{"compound": "orthorhombic CrVSe₄", "space_group": "No. 74", "system": "P = 2 GPa", "method": "MACE-MPA-0 (machine-learned potential)", "V/N [Å³/atom]": 20}
{"compound": "orthorhombic TiNi₃Al₈", "space_group": "No. 21", "method": "EAM (force field)", "remark": "doubtful: it relaxed to a cell whose proportions differ from the given one's by over 8%", "V/N [Å³/atom]": 17}
{"compound": "CuAgInSn", "space_group": "P3m1", "system": "+2% biaxial strain in the (10-10) plane", "method": "PBEsol", "V/N [Å³/atom]": 21}
{"compound": "monoclinic Sn₃GeSi₂N₈", "space_group": "No. 6", "system": "+0.5% equibiaxial strain in (100)", "method": "PBE", "V/N [Å³/atom]": 14}
{"compound": "rock-salt InN", "lab value": "InN (P63mc): volume = 15.39 Å³/atom (diffraction)", "method": "PBEsol", "V/N [Å³/atom]": 12}
{"compound": "tetragonal Ru₄RhCoAl₆", "space_group": "No. 99", "system": "+1.5% equibiaxial strain in (001)", "method": "PBEsol", "V/N [Å³/atom]": 13}
{"compound": "DyLaNi8B2", "space_group": "P6/mmm", "method": "PBE", "V/N [Å³/atom]": 13}
{"compound": "YGaPSb", "space_group": "Pmm2", "method": "PBEsol", "V/N [Å³/atom]": 29}
{"compound": "rhombohedral CSi₆", "space_group": "No. 160", "method": "GFN1-xTB (tight binding)", "V/N [Å³/atom]": 19}
{"compound": "B1 BaSe", "lab value": "volume = 35.94 Å³/atom (diffraction)", "method": "PBE", "V/N [Å³/atom]": 37}
{"compound": "Ba2AsTaO6", "space_group": "P4/mmm", "method": "r2SCAN", "V/N [Å³/atom]": 14}
{"compound": "SnGeO4", "space_group": "Pnc2", "system": "-3% biaxial strain in the (001) plane", "method": "r2SCAN", "V/N [Å³/atom]": 10}